DFT results

ThCaRb2O4 (P2/m, no. 10), (010) in-plane biaxial strain of +2.4% | r2SCAN (remark: without LO-TO splitting) | maximum zone-center phonon frequency (no LO-TO splitting) 515 cm⁻¹
SnAl2HgBr4 (C2/m, no. 12) | PET-MAD-S 1.6 (machine-learned potential) | highest Γ-point phonon frequency of the simulation cell 361.1 cm⁻¹
WVHfSi6 (Fmm2, no. 42) | optB88-vdW (remark: doubtful: it includes the strain energy of another functional's geometry) | formation energy -0.17 eV atom⁻¹
Sc2SbTe (R3m, no. 160) | PBEsol | bulk modulus 69 GPa
ZnCsAs (P4/nmm, no. 129) | N12-SX | calculated bandgap 0.41 eV
As2SeSBr2 (Pm, no. 6) | PET-OMat-S+D3(BJ) (machine-learned potential) | highest Γ-point phonon frequency of the simulation cell 312.9 cm⁻¹ | excess enthalpy over a mechanical mixture of P21/m AsSeBr and P21/m AsSBr 2.466 meV/atom
TiNiCuAl (F-43m) | EAM (force field) | lowest q = 0 optical phonon frequency ν_opt (minus sign if imaginary) 161.7 cm⁻¹
MoSSe (Cm, no. 8) | HSE06+D3(BJ) | calculated bandgap 1.17 eV [observed: MoSSe (P3m1): optical gap = 1.68 eV (film, 1 layer, photoluminescence)]
Ge5Si3 (Pm, no. 6) | r2SCAN | shortest center-to-vertex distance in the Si coordination polyhedron 2.386 Å | largest Si–ligand distance in the first coordination shell 2.418 Å
Ba4GeP (P4/mmm, no. 123) | OFR2 | DOS within ~0.2 eV of EF 0.671 states/eV per atom
Mo2VHf2 (R-3m, no. 166) | r2SCAN | lowest q = 0 optical phonon frequency ν_opt (minus sign if imaginary) 118.5 cm⁻¹
Al5As3Sb2 (Imm2, no. 44), (001) in-plane biaxial strain of +2% | PBEsol | calculated lowest direct band-gap energy E_dir 0.701 eV
BaAu2SiTe4 (I222) | LC-ωPBE | calculated bandgap 5.24 eV
WBaSe4 (I41/amd, no. 141), (001) in-plane biaxial strain of -2% | PBEsol | volume 33.9 Å^3/atom
Sn2Ag2Ba (I4/mmm, no. 139), (100) in-plane biaxial strain of -1.5% | PET-OMAD-S (machine-learned potential) | strain energy per atom 3.893 meV/atom | average in-plane stress (tensile positive) -1.659 GPa
V6Mo3MnCr2 (Cmmm), +2.4% uniaxial strain along [010], other dimensions held | PET-OMat-S (machine-learned potential) (remark: without LO-TO splitting) | maximum zone-center phonon frequency (no LO-TO splitting) 309 cm⁻¹
Zr8Si3Ge (P422, no. 89) | r2SCAN | DOS within ~0.4 eV of EF 0.497 states/eV per atom
Ru3NiZn2Ca4 (Cm, no. 8) | PET-OMat-S (machine-learned potential) | volume 20.6 Å^3/atom
Ba9TeSe2 (C2/m, no. 12) | vdW-DF3-opt2 | DOS within ~0.4 eV of EF 1.315 states/eV per atom
Sn3CSi2 (Imm2, no. 44) | HSE06 | calculated bandgap 0.00 eV
Ga5P3AsSb (R3m) | r2SCAN | lowest q = 0 optical phonon frequency ν_opt (minus sign if imaginary) 43.09 cm⁻¹
HgCd3STe3 (P3m1, no. 156) | SOGGA11 | lowest q = 0 optical phonon frequency ν_opt (minus sign if imaginary) 22.83 cm⁻¹
Y2Cu2GeSn (P3m1, no. 156) | rMS-RPBEl | volume 20.2 Å^3/atom
niobium hemicarbide (P-3m1, no. 164) | AM05 | volume 13.9 Å^3/atom